Calculated properties

| Compound | Space group | System | experiment | Theory | Remark | Result |
|---|---|---|---|---|---|---|
| cesium silver vanadium sulfide (Cs2AgVS4) | Fddd | - | a = 5.846, b = 13.943, c = 24.241 Å (on the paper's own axes) | PBE | - | a 5.861 angstrom; lattice parameter b 14.379 angstrom; c-axis lattice parameter 24.881 angstrom |
| LiSAF (LiSrAlF6) | P-31c | - | - | SCAN | - | mean atomic volume 12.5 Å³/atom |
| HfAu | P4/nmm | - | a = 3.46 Å (TiCu type (B11)) | vdW-DF2 | - | a 3.597 angstrom; c-axis lattice parameter 6.556 angstrom |
| potassium trimolybdate (K2Mo3O10) | C2/c | - | - | LDA | - | heat of formation -2.30 eV per atom |
| delafossite copper aluminum oxide | R-3m | structure relaxed with r2SCAN+rVV10 | electronic permittivity = 5.1 (single crystal, in the basal plane, fit to refractive-index dispersion from interference fringes) | r2SCAN | - | high-frequency dielectric constant ε_∞ 5.27 |
| perovskite potassium magnesium fluoride | Pm-3m | - | C44 = 50 GPa (298 K, ultrasonic pulse superposition) | MS2 | - | elastic constant C33 146 GPa; elastic constant C44 49.3 GPa; elastic constant C66 49.3 GPa |
| Cs2ZnGe3Te8 | P212121 | - | - | PBE0 | - | heat of formation -0.51 eV per atom |
| yttrium nickel borocarbide (YNi2B2C) | I4/mmm | - | C33 = 261 GPa (single crystal, 300 K, resonant ultrasound spectroscopy), C44 = 64.4 GPa (single crystal, 300 K, resonant ultrasound spectroscopy), C66 = 140 GPa (77 K, ultrasonic phase method) | PBE0 | - | elastic constant C33 256 GPa; elastic constant C44 70.3 GPa; elastic constant C66 132 GPa |
| manganese tetraboride (MnB4) | P21/c | - | bulk modulus = 254 GPa (monoclinic, Peierls-distorted, synchrotron powder X-ray diffraction in diamond anvil cell) | r2SCAN | - | incompressibility 280 GPa |
| C54 TiSi2 | Fddd | - | formation enthalpy = -170.9 kJ/mol (powder, high-temperature calorimetry) | OFR2 | - | heat of formation -0.52 eV per atom |
| Rh-Sn compound RhSn2 | I4/mcm | - | - | LDA | - | heat of formation -0.44 eV per atom |
| stannite CZTSe | - | - | volume = 22.93 Å³/atom (diffraction) | vdW-DF3-opt2 | - | mean atomic volume 23.4 Å³/atom |
| cubic Laves phase lanthanum dialuminide | Fd-3m | - | C11 = 144 GPa | BLYP | - | effective isotropic shear modulus μ 36.3 GPa; Young's modulus (isotropic average) 90.0 GPa; polycrystalline Poisson's ratio ν 0.239; elastic constant C11 116 GPa; elastic constant C12 28.3 GPa; elastic constant C13 28.3 GPa |
| Pd-Sn compound PdSn2 | I41/acd | - | volume = 21.37 Å³/atom (diffraction) | optB88-vdW | - | mean atomic volume 22.6 Å³/atom |
| CoSb3 | Im-3 | - | band gap = 0.2 eV (skutterudite, approximate value) | PBE0 | - | computed E_g 1.23 eV |
| barium manganese phosphide (BaMn2P2) | I4/mmm | - | volume = 21.29 Å³/atom (diffraction) | RPBE | - | mean atomic volume 21.1 Å³/atom |
| Na2CdGe2Se6 | Cc | - | - | PBE | - | computed E_g^dir 1.40 eV |
| iron pyrite (FeS2) | - | - | formation enthalpy = -171.54 kJ/mol (pyrite, 298 K) | r2SCAN | - | heat of formation -0.51 eV per atom |
| alpha-pentatantalum trisilicide | - | - | - | r2SCAN+rVV10 | - | energy required to separate the solid into free neutral atoms 7.70 eV per atom |
| Heusler Pd2ZrAl | Fm-3m | - | - | HSEsol | - | heat of formation -0.95 eV per atom |
| beta-barium orthotitanate | - | - | volume = 17.61 Å³/atom (diffraction) | revTPSS | - | mean atomic volume 17.7 Å³/atom |
| HgCdSBr | Cmmm | - | - | vdW-DF-cx | - | mean atomic volume 26.5 Å³/atom |
| Cs2W3O9(TeO3) | P63 | - | a = 7.328, c = 12.408 Å (296 K, diffraction) | PBE0 | - | a 7.325 angstrom; c-axis lattice parameter 12.768 angstrom |
| beta-Ag8SnSe6 | - | - | a = 11.07 Å (β', 298 K, on the paper's own axes) | PBEsol | it relaxed far from the starting structure | a 7.981 angstrom; lattice parameter b 7.674 angstrom; c-axis lattice parameter 10.862 angstrom |